{"compound": "CdSiO3", "space_group": "R32", "method": "DFT-PBEsol", "formation energy [eV/atom]": -1.9, "measured": "CdSiO3 (monoclinic, P21/c): formation enthalpy = -1189 kJ/mol, or -2.465 eV/atom (298 K)"}
{"compound": "MoWSe4", "space_group": "P-3m1, No. 164", "method": "vdW-DF2", "formation energy [eV/atom]": -0.5}
{"compound": "MnZnGe", "space_group": "P21/m", "method": "DFT-PBE", "formation energy [eV/atom]": 0.1}
{"compound": "Ti2CaPbO6", "space_group": "I-42m, No. 121", "method": "DFT-PBE", "formation energy [eV/atom]": -2.7}
{"compound": "γ′-AlNi3", "method": "DFT-r2SCAN", "remark": "doubtful: it includes the strain energy of another functional's geometry", "formation energy [eV/atom]": -0.4, "measured": "formation enthalpy = -160 kJ/mol, or -0.42 eV per atom (give or take 0.017, at room temperature, by solution calorimetry)"}
{"compound": "MgSiO3", "space_group": "Ibam, No. 72", "method": "SevenNet-l3i5+D3(BJ) (machine-learned potential)", "formation energy [eV/atom]": -2.8, "measured": "MgSiO3 (enstatite, Pbca): formation enthalpy = -1550 kJ/mol, or -3.2129 eV/atom (298 K)"}
{"compound": "Sr2PbO4-type SnCd2O4", "method": "PBE+D3(BJ)", "remark": "doubtful: it includes the strain energy of another functional's geometry", "formation energy [eV/atom]": -1.3}
{"compound": "ZrHf3S5Se3", "space_group": "Pm, No. 6", "method": "PET-OMAD-S+D3(BJ) (machine-learned potential)", "formation energy [eV/atom]": -1.6}
{"compound": "Zn2MgO3", "space_group": "P3m1, No. 156", "system": "33% unlike-species pairs, P3m1 ordering", "method": "DFT-PBE", "formation energy [eV/atom]": -1.8}
{"compound": "Sn2CdY", "space_group": "Amm2, No. 38", "method": "DFT-PBEsol", "formation energy [eV/atom]": -0.3}
{"compound": "TiSi2O6", "space_group": "C222", "method": "DFT-PBEsol", "formation energy [eV/atom]": -2.8}
{"compound": "NiPd2Mo2Si4", "space_group": "P3m1, No. 156", "method": "DFT-PBEsol", "formation energy [eV/atom]": -0.1}
{"compound": "Pb2AlPd3Cl2", "space_group": "Imm2, No. 44", "method": "r2SCAN+rVV10", "remark": "doubtful: it includes the strain energy of another functional's geometry", "formation energy [eV/atom]": -0.4}
{"compound": "ZrSn3O8", "space_group": "P2", "method": "SevenNet-l3i5+D3(BJ) (machine-learned potential)", "formation energy [eV/atom]": -2.1}
{"compound": "γ-Ge3N4", "space_group": "Fd-3m", "method": "PBEsol+D3", "remark": "doubtful: it includes the strain energy of another functional's geometry", "formation energy [eV/atom]": -0.3, "measured": "Ge3N4 (phase not stated): formation enthalpy = -61.9 kJ/mol (298 K)"}
{"compound": "TiHf3O8", "space_group": "P-4m2, No. 115", "method": "revPBE", "remark": "doubtful: it includes the strain energy of another functional's geometry", "formation energy [eV/atom]": -3.0}
{"compound": "GeGa2Sb2S7", "space_group": "P3m1, No. 156", "method": "SevenNet-0 (machine-learned potential)", "remark": "doubtful: it includes the strain energy of another functional's geometry", "formation energy [eV/atom]": -0.3}
{"compound": "Hg4SeTe3", "space_group": "P-4m2, No. 115", "method": "PBEsol+D3(BJ)", "remark": "doubtful: it includes the strain energy of another functional's geometry", "formation energy [eV/atom]": -0.1}
{"compound": "Ag9InSbBi", "space_group": "P3m1, No. 156", "method": "PET-OMAD-S (machine-learned potential)", "formation energy [eV/atom]": 0.0}
{"compound": "AlB5As6", "space_group": "Amm2, No. 38", "method": "rev-vdW-DF2", "formation energy [eV/atom]": 0.5}
{"compound": "TiWCo6", "space_group": "P-6m2", "method": "DFT-PBEsol", "formation energy [eV/atom]": -0.2}
{"compound": "Hf2S2SeTe", "space_group": "P3m1, No. 156", "method": "DFT-PBE", "remark": "doubtful: it includes the strain energy of another functional's geometry", "formation energy [eV/atom]": -1.2}
{"compound": "Mg7Ti", "space_group": "Fm-3m", "method": "r2SCAN+rVV10", "remark": "doubtful: it includes the strain energy of another functional's geometry", "formation energy [eV/atom]": 0.1}
{"compound": "Mg4TeSe3", "space_group": "P-43m", "method": "DFT-PBEsol", "formation energy [eV/atom]": -1.1}
{"compound": "Nb2TaCN2", "space_group": "P-6m2, No. 187", "method": "DFT-r2SCAN", "formation energy [eV/atom]": -1.0}
{"compound": "Bi5Al3In2", "space_group": "R3m, No. 160", "method": "DFT-PBE", "formation energy [eV/atom]": 0.0}
{"compound": "NbVCa2O6", "space_group": "P4/mmm, No. 123", "method": "DFT-PBE", "formation energy [eV/atom]": -2.8}
{"compound": "SnC2O6", "space_group": "C222, No. 21", "method": "DFT-r2SCAN", "remark": "doubtful: it includes the strain energy of another functional's geometry", "formation energy [eV/atom]": -1.1}
{"compound": "SnZrS4", "space_group": "C2/m, No. 12", "method": "vdW-DF-cx", "remark": "doubtful: it includes the strain energy of another functional's geometry", "formation energy [eV/atom]": -1.1}
{"compound": "HfSe2", "space_group": "P21/c", "method": "DFT (LDA)", "formation energy [eV/atom]": -1.2}
{"compound": "CdSnSi2O6", "space_group": "C2/c, No. 15", "method": "DFT-r2SCAN", "formation energy [eV/atom]": -2.3}
{"compound": "NiCuFe2", "space_group": "R-3m, No. 166", "method": "SevenNet-0 (machine-learned potential)", "formation energy [eV/atom]": 0.1}